{"compound": "Al5GaAs2Sb4", "space_group": "C2", "method": "PET-OMat-S (machine-learned potential)", "bulk modulus [GPa]": 52}
{"compound": "NbNiSi", "space_group": "#216", "system": "Ti-for-Nb substitution, 1 in every 8 substituted", "method": "DFT-PBE", "a [Å]": 5.657, "average bond length at the dopant site (4 nearest neighbors) [Å]": 2.362, "volumetric strain based on volume per atom [%]": -0.680}
{"compound": "ordered WSe0.5Te1.5", "space_group": "#6", "system": "As-for-Te substitution (site 1 of 6), 1 in every 12 substituted", "method": "r2SCAN+rVV10", "density of states within about 0.4 eV of the Fermi energy [states/eV per atom]": 0.281}
{"compound": "AlCl3", "space_group": "C2/m", "system": "sheet, 3 layers", "method": "HSE06@PBE", "calculated direct band gap [eV]": 6.789}
{"compound": "Ca3SiN", "space_group": "#221", "method": "DFT (r2SCAN)", "a [Å]": 4.783, "mass density [g cm⁻³]": 2.463, "mean nearest-neighbour (NN) spacing [Å]": 2.590, "mean separation ⟨d⟩ between silicon and its 12 closest neighbors [Å]": 3.382}
{"compound": "rocksalt ScN", "space_group": "#225", "system": "neutral Sc-site vacancy, in the nitrogen-rich limit, using a cell of 32 atoms", "method": "DFT-PBEsol", "remark": "doubtful: it includes the strain energy of another functional's geometry", "defect formation enthalpy ΔHf [eV]": 5.5}
{"compound": "α-quartz GeO2", "space_group": "#154", "observed": "density = 4.28 g/cm³ (hexagonal quartz-like), a = 4.987, c = 5.652 Å (alpha-quartz type, 300 K, diffraction)", "method": "DFT (r2SCAN)", "mass density [g cm⁻³]": 4.257, "mean nearest-neighbour (NN) spacing [Å]": 1.746, "a [Å]": 4.989, "unit-cell parameter c [Å]": 5.681, "mean separation ⟨d⟩ between germanium and its 4 closest neighbors [Å]": 1.749}
{"compound": "NiSi", "system": "(001)-oriented slab, thickness ≈ 8 Å, Pd substituted for the outermost Ni", "method": "r2SCAN+SOC", "work function φ [eV]": 4.7}
{"compound": "MgZn3O4", "space_group": "P-43m", "observed": "Mg0.25Zn0.75O (alloy, wurtzite, P63mc): band gap = 3.8 eV (film, 300 K, optical absorption)", "method": "PBE+D3(BJ)+U", "calculated max. energy gap near EF [eV]": 1.745, "calculated HOMO-LUMO energy gap ΔEHL [eV]": 1.745}
{"compound": "HfSn3O8", "space_group": "#10", "system": "In-for-Sn substitution (site 2 of 2), 1 in every 6 substituted", "method": "DFT-PBEsol", "calculated max. energy gap near EF [eV]": 1.755, "calculated HOMO-LUMO energy gap ΔEHL [eV]": 0.000}
{"compound": "ScInTa2O8", "space_group": "#3", "method": "hybrid DFT (HSE06)", "calculated band gap Eg [eV]": 5.3}
{"compound": "CoNi2Si6(11-20) surface", "space_group": "#164", "system": "film thickness 3.8 Å", "method": "DFT-PBE", "work function φ [eV]": 4.6}
{"compound": "FeB-type HfSi(100) surface", "system": "film thickness 6.8 Å", "method": "DFT-PBE", "work function φ [eV]": 2.9}
{"compound": "Sb2Te3", "space_group": "#166", "system": "2D form, 3-layer slab", "method": "hybrid DFT (HSE06)", "ionization potential [eV]": 4.7}
{"compound": "WGeSi(100) surface", "space_group": "#107", "system": "film thickness 6.6 Å", "method": "PET-OMAD-S (machine-learned potential)", "surface energy γ [J/m²]": 2.5}
{"compound": "ordered PbS0.5Se0.5(11-20) surface", "space_group": "#160", "system": "film thickness 8.4 Å", "method": "TPSS", "electron affinity (EA) [eV]": 3.3}